In experiments on LiGaS2 (Pna21), the band gap is 4.15 eV. According to HSE06@PBE, LiGaS2 in P-3m1 has a computed min. direct gap of 2.988 eV.
According to PBEsol, the point defect Pt_Ni (next to 8 Al and 6 Ni) in CoNi3Al4 in P4/mmm (8.33% Pt doping, +1.5% biaxial strain in the (001) plane) has a density of electronic states g(E) within roughly 0.4 eV on either side of the Fermi level of 0.535 states/eV per atom, a spin polarization P close to the Fermi level of -4.71 % and a largest on-site spin moment of 0.215 Bohr magnetons.
At the PBE level, the point defect V_Nb^{0} in ZrNbN2 in P-6m2 (relative to the pure elements, supercell of 36 atoms) shows an E_form of 3.11 eV.
According to LDA, the point defect V_Al^{0} (site 2 of 2) in rhombohedral Al4C3 (28-atom host supercell) (remark: doubtful) has a net spin magnetic moment per cell of 0.289 Bohr magnetons and a largest on-site spin moment of 0.091 Bohr magnetons.
As measured, CdO (Fm-3m) has a mean surface energy of 0.5 J/m² (rough surface enthalpy from heat of dissolution of powder, heat of solution calorimetry). According to SevenNet-0 (machine-learned potential), the (001) facet of monteponite (CdO) (12.0 Å thick film) has a surface energy σ of 0.52 J/m².
According to PBE, the In2AlAs2Sb (11-20) surface in P3m1 (4.3 Å thick film) has a computed band-gap energy of 1.54 eV.
According to PBE, the point defect V_Si^{0} (10-fold site) in ZrTa2Si6 in C222 (36-atom host supercell) has an average outward breathing displacement of the defect's nearest neighbours of -0.019 Å and a max. displacement of host atoms of 0.180 Å.
At the MACE-MPA-0 (machine-learned potential) level, the scheelite-type HfGeO4 (001) surface (5.3 Å thick film) shows a surface energy σ of 0.86 J/m².
According to PBE, Sn substituting for Pb in Rb2PbO3 in Cmc21 (1 in 6) has an a-axis length of 11.12 Å, a b of 7.490 Å, a lattice constant c of 6.091 Å, a mean dopant–neighbour distance over the 5 closest atoms of 2.079 Å and a ΔV/V (per-atom volumes) of -1.005 %.
According to PBE, In2SiGeO7 in Cm has an avg. distance from Ge to its 4 NNs of 1.765 Å and an avg. distance from Si to its 4 NNs of 1.650 Å.
In the lab, Cu3TaSe4 (P-43m) shows a band gap of 2.35 eV. At the r2SCAN level, sulvanite-type Cu3TaSe4 shows a computed largest gap near EF of 1.784 eV and a computed ε(lowest unoccupied) − ε(highest occupied) of 1.784 eV.
According to r2SCAN, B2 LaZn has a density of electronic states g(E) within roughly 0.4 eV on either side of the Fermi level of 0.928 states/eV per atom.
According to PBE, ZnCdIn2Al2O8 in Imm2 has a formation energy of -1.95 eV per atom.
According to PBE, TiNbC2 in P4/mmm (remark: doubtful: it includes the strain energy of another functional's geometry) has an alloy formation enthalpy from the Fm-3m parent compounds TiC and NbC of -25.70 meV per atom.
According to vdW-DF-C09, the point defect Nb_Hf (site 1 of 2) in Hf3ZrO8 in Amm2 (substituted fraction x = 1/6) has a computed largest gap near EF of 3.330 eV and a computed ε(lowest unoccupied) − ε(highest occupied) of 0.000 eV.
According to r2SCAN, Sn substituting for Al in InAlS3 in R-3 (1 in 6) (remark: doubtful: the moment doesn't fit the electron count, so bands are partly filled on this k-mesh) has a net spin magnetic moment per cell of 0.875 Bohr magnetons and a largest on-site spin moment of 0.196 Bohr magnetons.
In experiments on InGaZnO4 (R-3m), the band gap is 3.27 eV (powder, optical gap). According to PBEsol+D3(BJ), InGaZnO4 in R3m has a computed largest gap near EF of 1.001 eV and a computed ε(lowest unoccupied) − ε(highest occupied) of 1.001 eV.
At the RPBE+D3 level, the point defect Sn_Ga (site 2 of 2) in InGa2AlO6 in R3 (substituted fraction x = 1/8) (remark: doubtful: it includes the strain energy of another functional's geometry) shows a substitution energy E_sub of 2.02 eV.
Experiment gives NbC (Fm-3m) a mean surface energy of 2.35 J/m². According to r2SCAN, the B1 NbC (001) surface (13.4 Å thick film) has a surface energy σ of 1.47 J/m².
At the PBEsol level, Mg4SnSiO8 in F-43m (remark: doubtful: two programs disagree under PBEsol) shows a directionally averaged hole effective mass (harmonic mean) of 3.746 mₑ.
At the r2SCAN level, the LaIrSi3 (100) surface in I4mm (4.3 Å thick film) shows a density of electronic states g(E) within roughly 0.2 eV on either side of the Fermi level of 0.591 states/eV per atom.
At the PBE level, LiCuPb in P6_3/mmc shows a density of electronic states g(E) within roughly 0.2 eV on either side of the Fermi level of 0.279 states/eV per atom.
At the PBE level, CsInI2 in P-3m1 (remark: without LO-TO splitting) shows a highest Γ-point phonon frequency of 72 cm-1.
According to GLLB-SC, Tl3AsSe2S in Cm has a computed band-gap energy of 1.66 eV.
At the HSE06@PBE level, the LiGaAsI (11-20) surface in R3m (8.3 Å thick film) shows a CBM depth below vacuum of 3.53 eV.
According to HSE06@PBE, In2SeS in P-3m1 (remark: doubtful: the k-mesh, or the interpolation on it, may be too coarse) has a computed band-gap energy of 1.22 eV.
At the PBEsol level, the point defect Se_P in AlGaNP in R3m (substituted fraction x = 1/7) shows an a-axis length of 3.527 Å, a lattice constant c of 17.49 Å, a mean dopant–neighbour distance over the 4 closest atoms of 2.414 Å and a ΔV/V (per-atom volumes) of 1.667 %.
At the WC level, the InGaN2 (11-20) surface in P3m1 (8.4 Å thick film) shows a CBM depth below vacuum of 4.53 eV.
At the LDA level, WMoS2Te2 in Cm (remark: doubtful: it includes the strain energy of another functional's geometry) shows a formation energy of -0.57 eV per atom.
At the rigid-ion Morse (force field) level, Mg2Zn2SnSiO8 in Imm2 shows a shear modulus (VRH average) of 52.45 GPa, a VRH Young's modulus of 141.0 GPa, an ω_max(Γ) of the simulation cell of 905.5 cm-1, an alloy formation enthalpy from the F-43m parent compounds Mg4SnSiO8 and Zn4SnSiO8 of 0.521 meV per atom, a Hill-averaged Poisson ratio of 0.344 and a polycrystalline P-wave velocity of 6.592 km s⁻¹.
At the PBE+D3(BJ) level, the rocksalt CaTe (110) surface in Fm-3m (4.5 Å thick film) shows an ionization potential of 4.82 eV.
At the PBE level, the point defect Ga_Sb^{0} (next to 3 Al and 1 Ga) in GaAlSb2 in R3m (28-atom host supercell) shows an average outward breathing displacement of the defect's nearest neighbours of -0.152 Å and a max. displacement of host atoms of 0.214 Å.